Simulation summary

[SOGGA11] C6H6Br2N2O (P-1, No. 2) (remark: doubtful: it includes the strain energy of another functional's geometry): heat of formation = -0.06 eV per atom
[SevenNet-l3i5 (machine-learned potential)] Cu5PtNi2 intermetallic (I4/mmm, No. 139): heat of formation = -0.07 eV per atom
[RPA@PBEsol] VPt3 (Pm-3m) (remark: doubtful: it includes the strain energy of another functional's geometry): heat of formation = -0.48 eV per atom [observed: VPt3 (I4/mmm): formation enthalpy -0.284 eV/atom (direct synthesis calorimetry at 1473 K)]
[rev-vdW-DF2] LiAg2PCl6 (R3): heat of formation = -0.85 eV per atom
[TM] niobium molybdenum silicide Nb3MoSi2 (Fmm2, No. 42) (remark: doubtful: it includes the strain energy of another functional's geometry): heat of formation = -0.64 eV per atom
[MACE-MPA-0 (machine-learned potential)] Ti3Sn intermetallic (Pm-3m, No. 221): heat of formation = -0.28 eV per atom
[DFT-PBEsol] Cr3NiAl4 (P4/mmm): heat of formation = -0.13 eV per atom
[DFT-r2SCAN] Nb2Ta3CN4 (P3m1, No. 156): heat of formation = -1.14 eV per atom